First-principles data

[PBE] GaAlP2 (R3m), at 0.5 GPa: mean atomic volume = 20.8 Å³/atom
[PBEsol] NaSbTe2 (R-3m), +3.6% uniaxial strain along [0001]: mean atomic volume = 31.4 Å³/atom
[PET-MAD-S 1.6+D3(BJ) (machine-learned potential)] ordered Sc0.5Al0.5N (Pna21): mean atomic volume = 12.0 Å³/atom
[PBEsol] SrBi2TiO6 (R32): mean atomic volume = 16.1 Å³/atom
[PET-OMat-S (machine-learned potential)] EuBi3 (P4/mmm), +0.75% biaxial strain in the (001) plane: mean atomic volume = 31.8 Å³/atom
[optB88-vdW] Ca2ZnN2 (I4/mmm), -2.4% uniaxial strain along [110]: mean atomic volume = 15.7 Å³/atom [experiment: unstrained Ca2ZnN2 (I4/mmm): volume = 16.26 Å³/atom (diffraction)]
[PBEsol] AgCuAs2S2 (Pmn21), -1.5% uniaxial strain along [100]: mean atomic volume = 20.6 Å³/atom
[optB88-vdW] Ni2OSCl2 (Pmm2): mean atomic volume = 16.4 Å³/atom
[r²SCAN] Ga2AlSbAs2 (Cm), -2% biaxial strain in the (001) plane: mean atomic volume = 24.1 Å³/atom
[PET-OMat-S (machine-learned potential)] Zr3Si3N8 (R3), +2.4% biaxial strain in the (0001) plane: mean atomic volume = 12.5 Å³/atom
[SevenNet-0 (machine-learned potential)] LaLuAl2O6 (I-42m), at 6 GPa: mean atomic volume = 10.3 Å³/atom
[LDA] cubic barium titanium oxide (Pm-3m), -2% biaxial strain in the (001) plane: mean atomic volume = 12.0 Å³/atom [experiment: unstrained BaTiO3 (Pm-3m): volume = 13.14 Å³/atom (298 K, diffraction)]
[EAM (force field)] Fe2PtNi (Cmmm): mean atomic volume = 11.8 Å³/atom
[PET-OMAD-S (machine-learned potential)] ordered Zr0.5Ti0.5N (R-3m), -1.5% biaxial strain in the (0001) plane: mean atomic volume = 10.4 Å³/atom
[PBE] hcp niobium metal: mean atomic volume = 18.7 Å³/atom [experiment: Nb (Im-3m): volume = 18.07 Å³/atom (diffraction)]
[PET-MAD-S 1.6 (machine-learned potential)] La3Ni4Si4 (Immm): mean atomic volume = 18.4 Å³/atom
[PBE] HfSnO4 (Cmmm), +1.6% biaxial strain in the (001) plane: mean atomic volume = 13.0 Å³/atom
[PBEsol] MnFe2Pt4Ni5 (P4mm), -1.5% uniaxial strain along [001]: mean atomic volume = 12.4 Å³/atom
[PET-MAD-S 1.6 (machine-learned potential)] Ta3AlC2 (P63/mmc), -1% uniaxial strain along [1-100]: mean atomic volume = 13.1 Å³/atom [experiment: unstrained Ta3AlC2 (P63/mmc): volume = 13.18 Å³/atom (293 K, diffraction)]
[MACE-MPA-0 (machine-learned potential)] Hf4Ti4Si5 (Cmmm), -1.5% biaxial strain in the (001) plane (remark: doubtful: it relaxed to a cell whose proportions differ from the given one's by over 8%): mean atomic volume = 18.2 Å³/atom
[PBE+D3(BJ)] AlBP2 (P3m1): mean atomic volume = 14.0 Å³/atom
[PBEsol] NbMoO5 (Amm2), -1.5% uniaxial strain along [001]: mean atomic volume = 13.3 Å³/atom
[PET-OMat-S (machine-learned potential)] Hf2WMoN4 (C2/m), -1.2% uniaxial strain along [010]: mean atomic volume = 10.9 Å³/atom
[rev-vdW-DF2] Si3H (P-3m1), -2% biaxial strain in the (0001) plane: mean atomic volume = 17.6 Å³/atom
[GFN1-xTB (tight binding)] Ge2C3 (R-3m): mean atomic volume = 11.4 Å³/atom
[PET-OMat-S (machine-learned potential)] Pd2Ge (P63/mmc): mean atomic volume = 15.3 Å³/atom
[PET-MAD-S 1.6 (machine-learned potential)] cubic perovskite strontium titanium oxide, +0.8% uniaxial strain along [110]: mean atomic volume = 12.0 Å³/atom [experiment: unstrained SrTiO3 (Pm-3m): volume = 11.91 Å³/atom (diffraction)]
[PBE] GaAl2N3 (Cm), +3.6% biaxial strain in the (001) plane: mean atomic volume = 11.5 Å³/atom
[PBE] TaPtAl2 (I4/mmm): mean atomic volume = 15.9 Å³/atom
[GFN1-xTB (tight binding)] W2Mo2S7Se (P3m1), +1% biaxial strain in the (0001) plane (remark: doubtful: it relaxed to a cell whose proportions differ from the given one's by over 8%): mean atomic volume = 17.8 Å³/atom
[PET-OMat-S (machine-learned potential)] Ni2Cu3Al2 (R3m), -3% biaxial strain in the (0001) plane: mean atomic volume = 11.9 Å³/atom
[GFN1-xTB (tight binding)] Ti (Fm-3m): mean atomic volume = 18.4 Å³/atom [experiment: Ti (P63/mmc): volume = 17.66 Å³/atom (diffraction)]